crystal, space group, case, functional, remark, result, measured
LiNbPtZn, "F-43m, no. 216", -, DFT-LDA, -, formation energy -0.47 eV/atom, -
corundum-type Ti2O3, R-3c, +1.5% uniaxial strain along [1-100], DFT (PBEsol), -, "density of states within about 0.2 eV of the Fermi level 0.548 states/eV per atom; energy relative to the unstrained cell 1.445 meV/atom; uniaxial stress, positive in tension 3.471 GPa", -
Ag2GeS3, Cc, -, rMGGAC, -, hole mass (harmonic mean over directions) 0.583 m_e, -
MgYPd, "P6_3/mmc, no. 194", -, DFT-LDA, -, density of states within about 0.2 eV of the Fermi level 0.740 states/eV per atom, -
ζ′-Au5Sn, -, (11-20) in-plane biaxial strain of -4.5%, DFT (PBEsol), -, volume 17.8 Å³/atom, unstrained Au5Sn (R32): volume 17.88 Å³/atom (diffraction)
RuO4 (ruthenium(VIII) oxide), "C2/c, no. 15", (001) in-plane biaxial strain of +1%, r2SCAN+D3(BJ), -, lattice constant a 9.235 Å; lattice constant b 4.350 Å; lattice constant c 8.245 Å; density 3.710 g/cm³; mean distance to the nearest neighbour 1.689 Å; shortest distance from O to its first shell of neighbours 1.688 Å, "unstrained RuO4 (monoclinic, C2/c): density 3.29 g/cm³ (298 K)"
ordered Ba0.5Sr0.5In2O4, "P1, no. 1", -, DFT-LDA, -, electron effective mass 0.25 m_e, -
La3In4Ge2, "C2/m, no. 12", (001) in-plane biaxial strain of -3%, DFT (PBEsol), -, volume 25.2 Å³/atom, -
ordered MgSe0.8Te0.2, "I4/m, no. 87", -, HSE06 hybrid DFT, doubtful, electron effective mass 0.27 m_e, -
L12 FePt3, Pm-3m, at 2.5 GPa, DFT (PBEsol), not the ground state, density of states within about 0.2 eV of the Fermi level 1.176 states/eV per atom; mean Fermi velocity 3.078 10⁵ m/s; spin polarisation near the Fermi level -41.14 %; largest spin moment on one atom 3.148 μB, FePt3 (Pm-3m) at ambient pressure: ordered moment 3.3 μB (for Fe)
ordered SnS0.5Se0.5, "Pmn2_1, no. 31", -, r2SCAN+rVV10, -, density 5.577 g/cm³; mean distance to the nearest neighbour 2.690 Å; lattice constant a 4.040 Å; lattice constant b 11.35 Å; lattice constant c 4.525 Å; mean distance from the Sn site to its 3 nearest neighbours 2.706 Å, -
ordered CaZr0.5Ti0.5O3, "P4/mmm, no. 123", -, TM, -, onset of strong absorption (10 per μm) 3.373 eV; reflectance at 589 nm 17.66 %; refractive index at 589 nm 2.450; extinction coefficient at 589 nm 0.000; refractive index at 193 nm 2.066; extinction coefficient at 193 nm 1.679, -
HfTiS2Se2, P-3m1, -0.5% biaxial strain in the (0001) plane, r2SCAN+D3(BJ), -, volume 21.8 Å³/atom, -
MgTaCo2, "Fm-3m, no. 225", in the MgTaRu2 lattice, AM05, "doubtful: the run may have ended in a false, metastable or unconverged electronic or spin state", density of states within about 0.2 eV of the Fermi level 1.105 states/eV per atom; mean Fermi velocity 2.447 10⁵ m/s; largest spin moment on one atom 0.000 μB, -
SbN9, R-3, -, HSE12s, -, onset of strong absorption (10 per μm) 4.672 eV; reflectance at 589 nm 13.54 %; refractive index at 589 nm 2.164; extinction coefficient at 589 nm 0.000; refractive index at 193 nm 2.028; extinction coefficient at 193 nm 1.233, -
YbPt5, "P6/mmm, no. 191", +0.8% [0001] uniaxial strain, r2SCAN meta-GGA, -, mean transverse strain -0.242 %, -
Mo3Pt2NiSi3, "P3m1, no. 156", -, PET-OMat-S (machine-learned potential), -, volume 16.5 Å³/atom, -
Ti5Al2C3, R-3m, "+2% biaxial strain in the (11-20) plane, other dimensions held", r2SCAN meta-GGA, -, mean distance to the nearest neighbour 2.277 Å; shortest distance from Ti to its first shell of neighbours 2.078 Å; longest distance from Ti to its first shell of neighbours 2.231 Å, -
MgPbZn2Se4, I-42m, on the lattice of MgCdZn2Se4, DFT (PBEsol), -, calculated smallest direct gap 1.803 eV, -
CdSn2Se2Te, "I4/mmm, no. 139", -, DFT (PBEsol), -, density 6.615 g/cm³; mean distance to the nearest neighbour 2.958 Å; lattice constant a 4.196 Å; lattice constant c 18.12 Å; mean distance from the Cd site to its 6 nearest neighbours 2.980 Å, -
Heusler FeCo2Ga, -, 4.5 GPa, DFT (PBEsol), -, density of states within about 0.2 eV of the Fermi level 0.289 states/eV per atom; mean Fermi velocity 5.874 10⁵ m/s; spin polarisation near the Fermi level 50.76 %; largest spin moment on one atom 2.701 μB, -
Ca2V2S3O3, Fmm2, -, PET-OMat-S (machine-learned potential), not the ground state; doubtful: it relaxed to a cell whose proportions differ from the given one's by over 8%, volume 16.4 Å³/atom, -
T′-type La326, -, (001) in-plane biaxial strain of -2.4%, PBEsol+DMFT, -, largest lasting moment of a d shell in the paramagnet 0.309 μB; largest instantaneous moment of a d shell 1.020 μB; mass enhancement of the quasiparticles 2.250, -
MgGeN2, R-3m, "+1% uniaxial strain along [1-100], other dimensions held", DFT (PBEsol), -, "energy relative to the unstrained cell 1.128 meV/atom; uniaxial stress, positive in tension 4.511 GPa", -